Computed values

cubic MoAs<sub>2</sub> [Pa-3] was studied in PET-OMat-S (machine-learned potential), where its volume equals 20.8 Å³ per atom. When MoAs2 (C2) is measured, the volume is 16.77 Å³/atom (diffraction). Within DFT-PBEsol, TiO<sub>2</sub>-II (-1% strain applied along the [001] axis) (remark: without LO-TO splitting) is found to have a highest zone-center phonon frequency of 808 cm⁻¹. In the lab, unstrained TiO2 (rutile, P42/mnm) shows a highest zone-centre phonon of 826 cm⁻¹ (B2g, highest Raman-active mode).